First-principles data

- Tl6SeI4 (P4/mnc), at the r2SCAN+rVV10 geometry: r2SCAN0 calculated min. direct gap 2.75 eV; vs observed: band gap = 1.86 eV (tetragonal, direct)
- double perovskite TaAlCa2O6: revPBE+D3 high-frequency dielectric constant 4.28
- Cs2ZnSn3Se8 (P212121): HSE06 (remark: it relaxed far from the starting structure) volume 36 Å³/atom; vs observed: volume = 32.44 Å³/atom (293 K, diffraction)
- CsCl-type AuCs: revPBE length of lattice vector a 4.557 Å; vs observed: a = 4.262 Å (CsCl type)
- Tl2Te3 (Cc), at the r2SCAN+rVV10 geometry: G0W0@HSE06 calculated band gap Eg 0.8 eV; vs observed: Tl2Te3 (C2/c): band gap = 0.7 eV (single crystal, conductivity and Hall effect)
- antifluorite Li2Te: PBEsol calculated min. direct gap 3.14 eV
- chalcopyrite MgSiP2, r²SCAN-relaxed geometry: an optimally tuned hybrid calculated band gap Eg 2.2 eV; vs observed: band gap = 2.03 eV (chalcopyrite, 298 K, pseudodirect, E perpendicular to c, photoconductivity)
- Lu (P63/mmc): HSE06 net magnetization 0.6 μB/atom
- Ru3Ba4O10 (Cmce): HSE06 bulk modulus K 108 GPa; vs observed: bulk modulus = 113.3 GPa (X-ray diffraction to 5.4 GPa)
- MnBaF4 (Cmc2_1): HSE06+D3 (remark: in its own antiferromagnetic order) net magnetization 0.0 μB/atom
- PdI2O6 (Pbca): PBE volume 17 Å³/atom; vs observed: volume = 14.76 Å³/atom (293 K, diffraction)
- AlZr3 (Pm-3m): HSE06+D3 G (polycrystalline average) 71.3 GPa, isotropic Young's modulus 177 GPa, isotropic Poisson's ratio 0.241, C11 178 GPa, C12 82.1 GPa, C13 82.1 GPa; vs observed: Young's modulus = 135 GPa (L1_2)